1. La2Pt2O7 (Fd-3m): DFT-r2SCAN calculated electronic band gap 1.25 eV
2. wurtzite ZnTe: HSE03 calculated electronic band gap 2.09 eV [expt.: ZnTe (P63mc): band gap 2.3 eV (nanostructure, micro-photoluminescence of single nanowires at room temperature)]
3. orthorhombic ordered Sn0.5Ge0.25Si0.25O2 (Cmmm), -0.75% uniaxial strain along [010]: DFT-PBEsol calculated electronic band gap 1.44 eV
4. orthorhombic Ca2OF2 (Cmmm), on the lattice of Sr2OF2: DFT-r2SCAN calculated electronic band gap 3.32 eV
5. tetragonal Pb3ZrTi2O9 (P4/mmm): WC calculated electronic band gap 1.63 eV
6. orthorhombic PbBe4SSe4 (Imm2), on the lattice of CdBe4SSe4: r²SCANh calculated electronic band gap 1.07 eV
7. orthorhombic MgZnSiO4 (Imma), +2.4% uniaxial strain along [010]: HSE06@PBE calculated electronic band gap 5.02 eV
8. PbSiCSn (Pmm2), on the lattice of GeSiCSn: DFT (LDA) calculated electronic band gap 0.00 eV
9. tetragonal Co4Hf4Si7 (I4/mmm), +2% uniaxial strain along [001]: LAK calculated electronic band gap 0.00 eV
10. TiNbMoSi6 (P2): DFT-PBE calculated electronic band gap 0.00 eV
11. GaBNAs (P3m1), on the lattice of GaBNP: DFT (LDA) calculated electronic band gap 0.00 eV
12. β-tridymite SiO2: RPBE calculated electronic band gap 5.89 eV [expt.: SiO2 (quartz, P3121): band gap 9.0 eV (approximate)]
13. tetragonal Fe2OSe (P4/mmm): r²SCAN+rVV10 (remark: not the ground state) calculated electronic band gap 0.00 eV
14. cubic C (Fd-3m): GW (G₀W₀@PBE) calculated electronic band gap 5.50 eV [expt.: band gap 5.33 eV (diamond)]
15. cubic CaCl2 (Fm-3m): DFT-r2SCAN calculated electronic band gap 5.34 eV [expt.: CaCl2 (Pnnm): band gap 10.5 eV (single crystal, XPS and quantum yield)]
16. zinc-blende CdS: DFT-HSE06 calculated electronic band gap 2.19 eV [expt.: band gap 2.4 eV (sphalerite)]
17. InAlBi2 (R3m): revTPSS calculated electronic band gap 0.00 eV
18. trigonal ordered Al0.5In0.5As (P-3m1), at 2 GPa: DFT (LDA) calculated electronic band gap 0.00 eV
19. monoclinic Ta3VO10 (Pm), at 20 GPa: DFT-r2SCAN calculated electronic band gap 1.95 eV
20. ordered SnTe0.5S0.5Se, free-standing 2D crystal, -0.75% biaxial strain in its plane: HSEsol calculated electronic band gap 0.00 eV
21. monoclinic PdPtGeSi (Pm), +1.5% biaxial strain in the (001) plane: SCAN calculated electronic band gap 0.00 eV
22. In2Al3BN6 (Cm): PBE0@PBE calculated electronic band gap 3.37 eV
23. trigonal ordered MoSe0.25Te1.75 (P3m1): DFT-r2SCAN calculated electronic band gap 0.41 eV
24. antiperovskite Ca3SnO (Pm-3m), +1.5% biaxial strain in the (001) plane, other dimensions held: optB86b-vdW calculated electronic band gap 0.00 eV
25. ZrSnSe4 (P2/m), on the lattice of TiSnSe4: SCAN calculated electronic band gap 0.00 eV
26. monoclinic ordered RuGe0.5Si0.5 (P2_1): HSE03 calculated electronic band gap 0.47 eV [expt.: RuGe0.5Si0.5 (alloy, P213): band gap 0.2 eV (electrical transport)]
27. wurtzite Si0.5Ge0.5 (P6_3mc), started as wurtzite: rVV10 calculated electronic band gap 0.37 eV [expt.: Si0.5Ge0.5 (alloy, amorphous): optical gap 1.45 eV (film, hydrogenated a-Si,Ge:H, about 50 at.% Ge, glow discharge, Tauc plot)]
28. tetragonal ordered KBr0.5Cl0.5 (P4/mmm): PBE0@PBE calculated electronic band gap 6.46 eV
29. NaYAsBr (P4/mmm), -3% biaxial strain in the (001) plane: DFT (LDA) calculated electronic band gap 0.00 eV
30. cubic ordered Ba0.5Sr0.5HfO3 (Fm-3m): DFT-PBE calculated electronic band gap 3.70 eV
31. cubic AuMn (Pm-3m), on the lattice of NiMn: DFT-PBE calculated electronic band gap 0.00 eV [expt.: unstrained AuMn (phase not stated): band gap 0 eV (metallic, no gap)]
32. orthorhombic YScTa2Ga4As4 (C222), -1% uniaxial strain along [100]: DFT-PBE calculated electronic band gap 0.00 eV